DFT results

According to GGA-PBEsol, BiK₂CPO₇ (space group No. 11) (+4.5% uniaxial strain along [100]) has a unit-cell edge length a of 6.117 Å, a length of lattice vector b of 7.057 Å, a unit-cell edge length c of 9.632 Å, a density of 3.533 g/cc, a ⟨d_NN⟩ of 1.699 Å and a minimum first-shell distance around C of 1.249 Å.
At the r²SCAN level, SnPt₂Si (space group No. 31) shows a unit-cell edge length a of 3.601 Å, a length of lattice vector b of 6.288 Å, a unit-cell edge length c of 6.111 Å, a density of 12.89 g/cc, a ⟨d_NN⟩ of 2.538 Å and a minimum first-shell distance around Pt of 2.453 Å.
Experiment gives TaAlO4 (C2/m) a = 12.135, b = 3.776, c = 6.449 Å (database entry for the structure in Z. Anorg. Allg. Chem. 596, on the paper's own axes). Experiment gives unstrained TaAlO4 (alumotantite, Pbcn) a density of 7.47 g/cm³. According to GGA-PBE, TaAlO₄ (space group No. 12) (-1% uniaxial strain along [010]) has a unit-cell edge length a of 12.31 Å, a length of lattice vector b of 3.774 Å, a unit-cell edge length c of 6.528 Å, a density of 6.254 g/cc, a ⟨d_NN⟩ of 1.875 Å and a minimum first-shell distance around Ta of 1.822 Å.
At the GGA-PBE level, AlRuLa₂O₆ (space group No. 87) shows a unit-cell edge length a of 5.489 Å, a unit-cell edge length c of 7.882 Å, a density of 7.019 g/cc and a ⟨d_NN⟩ of 2.037 Å.
As measured, unstrained ZrSiO4 (phase not stated) has a density of 4.7 g/cm³. According to GGA-PBEsol, ZrSiO₄ (space group No. 186) (+3% biaxial strain in the (0001) plane) has a unit-cell edge length a of 6.004 Å, a unit-cell edge length c of 9.131 Å, a density of 2.135 g/cc, a ⟨d_NN⟩ of 1.684 Å and an ε_⊥ (normal to the (0001) plane) of -3.809 %.
At the GGA-PBE level, NbTaC (space group No. 156) shows a unit-cell edge length a of 3.129 Å, a unit-cell edge length c of 24.89 Å, a density of 11.25 g/cc and a ⟨d_NN⟩ of 2.196 Å.
When Pd2SrSb2 (I4/mmm) is measured, a = 4.588, c = 10.737 Å (high-temperature form, ThCr2Si2 type). At the GGA-PBEsol level, ThCr2Si2-type Pd₂SrSb₂ shows a unit-cell edge length a of 4.614 Å, a unit-cell edge length c of 10.89 Å, a density of 7.796 g/cc, a ⟨d_NN⟩ of 2.826 Å, a minimum first-shell distance around Sr of 3.565 Å and a longest Sr–X distance (X = first-shell neighbor) of 4.007 Å.
At the GGA-PBEsol level, LaAsP₂ (space group No. 12) shows a unit-cell edge length a of 9.082 Å, a length of lattice vector b of 7.291 Å, a unit-cell edge length c of 5.385 Å, a density of 5.559 g/cc, a ⟨d_NN⟩ of 2.491 Å and a ∠(a, c) of the conventional cell of 112.4 degrees.
According to GGA-PBEsol, Pb₂SnS₃ (space group No. 71) has a unit-cell edge length a of 4.132 Å, a length of lattice vector b of 5.850 Å, a unit-cell edge length c of 12.41 Å, a density of 6.969 g/cc, a ⟨d_NN⟩ of 2.900 Å and a minimum first-shell distance around Pb of 2.926 Å.
According to r²SCAN, SnPbHf2O6 (space group Amm2) (-1% biaxial strain in the (010) plane) has a unit-cell edge length a of 8.085 Å, a length of lattice vector b of 5.877 Å, a unit-cell edge length c of 5.884 Å, a density of 9.252 g/cc, a ⟨d_NN⟩ of 2.066 Å and a minimum first-shell distance around Sn of 2.149 Å.
According to rev-vdW-DF2, CdPTe₃ (space group No. 148) has a unit-cell edge length a of 7.090 Å, a unit-cell edge length c of 20.73 Å, a density of 5.811 g/cc, a ⟨d_NN⟩ of 2.546 Å, a minimum first-shell distance around Te of 2.483 Å and a longest Te–X distance (X = first-shell neighbor) of 2.483 Å.
At the GGA-PBE level, MgLi₂Sb₂O₇ (space group No. 139) (at 9 GPa) shows a unit-cell edge length a of 3.881 Å, a unit-cell edge length c of 17.31 Å, a density of 5.014 g/cc, a ⟨d_NN⟩ of 1.999 Å, a minimum first-shell distance around O of 1.912 Å and a longest O–X distance (X = first-shell neighbor) of 1.997 Å.